DFT results

Compound  Space group  Case  lab value  Theory  Remark  Result
Co6 Ni1 Pd1 Si8  R3  -  -  PET-OMat-S (machine-learned potential)  -  Debye characteristic temperature from elastic data 548.0 K
1T-HfS2  P-3m1  sheet, 5 layers  -  PBE+D3(BJ)  -  VBM depth below vacuum 6.24 eV
reidite (ZrSiO4)  I4_1/a  -  a = 4.738, c = 10.506 Å, density 5.19 g/cm³ (scheelite type)  DFT-PBE  -  length of lattice vector a 4.772 angstrom; c lattice constant 10.62 angstrom; D_calc 5.035 g/cm³; ⟨dNN⟩ 1.748 angstrom; shortest interatomic distance d_min 1.666 angstrom
As2 Au1 Co1 S2  P2_1  (100) surface plane, 11.8 Å film  -  DFT-PBE  -  surface energy 0.36 J/m2
Hg1 Mg1 Te3 Zn1  P3m1  (11-20) surface plane, 6.7 Å film  -  DFT-PBEsol  -  EA 3.71 eV
SiC3  R3m  under -0.75% of biaxial strain in the (0001) plane ({111} on the underlying cubic axes)  -  DFT-PBEsol  -  length of lattice vector a 2.799 angstrom; c lattice constant 14.07 angstrom
Ag2 As1 K4 Sb1  Amm2  -  -  DFT-PBEsol  doubtful: it includes the strain energy of another functional's geometry  mixing energy relative to K2AgAs and K2AgSb in the Cmcm structure 2.994 meV atom⁻¹
Se2 Ta1  P6_3/mmc  sheet, 2 layers  -  DFT (LDA)  -  cleavage energy Ecl 0.24 J/m2
MoCrSiGe  P21  -  -  MACE-MPA-0 (machine-learned potential)  -  volume 14.4 A^3/atom
Cu1 Sc1 Si1  P-62m  (10-10) surface plane, 11.0 Å film  -  DFT-r2SCAN  -  work function 3.14 eV
B1 TaC  -  boron at the carbon position (B_C), 1 in 16  -  DFT-PBE  -  DOS near EF (about ±0.4 eV) 0.324 states/eV per atom
Ga1 In2 N6 Sc3  C2/m  (010) surface plane, 14.4 Å film  -  DFT-PBEsol  -  computed band gap Eg 0.71 eV
In2AsSb  P3m1  (11-20) surface, 6.8 Å film  InAs0.50Sb0.50 (alloy, zinc blende, F-43m): band gap 0.11 eV (film, 5 K, magneto-infrared transmission)  DFT-HSE06  -  computed band gap Eg 1.33 eV
Ge3 La1 Rh1  I4mm  (100) surface plane, 4.4 Å film  -  PET-OMat-S (machine-learned potential)  -  surface energy 0.91 J/m2
tetrataenite (NiFe)  -  (110) surface plane, 8.7 Å film  -  DFT-r2SCAN  doubtful: it includes the strain energy of another functional's geometry  surface energy 2.54 J/m2
Fe3CoPdNi  Amm2  Pt substituting for Pd, 16.7% Pt  -  DFT-r2SCAN  doubtful: it relaxed to a cell whose proportions differ from the given one's by over 8%  DOS near EF (about ±0.4 eV) 0.748 states/eV per atom; spin polarisation in the vicinity of the Fermi level -66.41 %; cell spin magnetic moment 71.41 Bohr magnetons; largest atomic spin magnetic moment 3.167 Bohr magnetons
Ge2BiAsTe5  P3m1  Br substituting for Te (next to 3 Bi), 5% Br  -  rev-vdW-DF2  -  computed width of the largest electronic gap close to EF 0.338 eV; computed E_LUMO − E_HOMO 0.000 eV
Fe1 O1  P4_2/mmc  (101) surface plane, 9.7 Å film  Fe1 O1 (NaCl type, Fm-3m): work function 3.85 eV  DFT-PBEsol  not the ground state  work function 5.05 eV
α-Si3N4  P31c  O substituting for N (site 4 of 4), 1 in 16  -  SevenNet-l3i5+D3(BJ) (machine-learned potential)  -  substitutional energy -0.98 eV
W3Ge2Si4  Fmm2  -  -  DFT-PBE  -  volume 14.3 A^3/atom
r-BN  R3m  sheet, 1 layer  -  rev-vdW-DF2  -  ⟨dNN⟩ 1.450 angstrom; vertical height h between the lowest and highest atoms 0.000 angstrom; length of lattice vector a 2.512 angstrom
Al1 As2 In2 P1  Cm  neutral phosphorus-on-arsenic antisite (P_As) (next to 2 Al and 2 In), 36-atom cell  -  DFT-PBE  -  average displacement of first-nearest-neighbor atoms away from the defect site -0.066 angstrom; largest displacement of a host atom 0.074 angstrom
Se2 V1  -  bromine at the selenium position (Br_Se) in a sheet, 4.17% Br  -  WC  doubtful  largest atomic spin magnetic moment 0.677 Bohr magnetons
Co1 Fe1 O4  P2/m  sheet, 1 layer  -  r²SCAN+rVV10  doubtful: it includes the strain energy of another functional's geometry  enthalpy of formation -1.15 eV atom⁻¹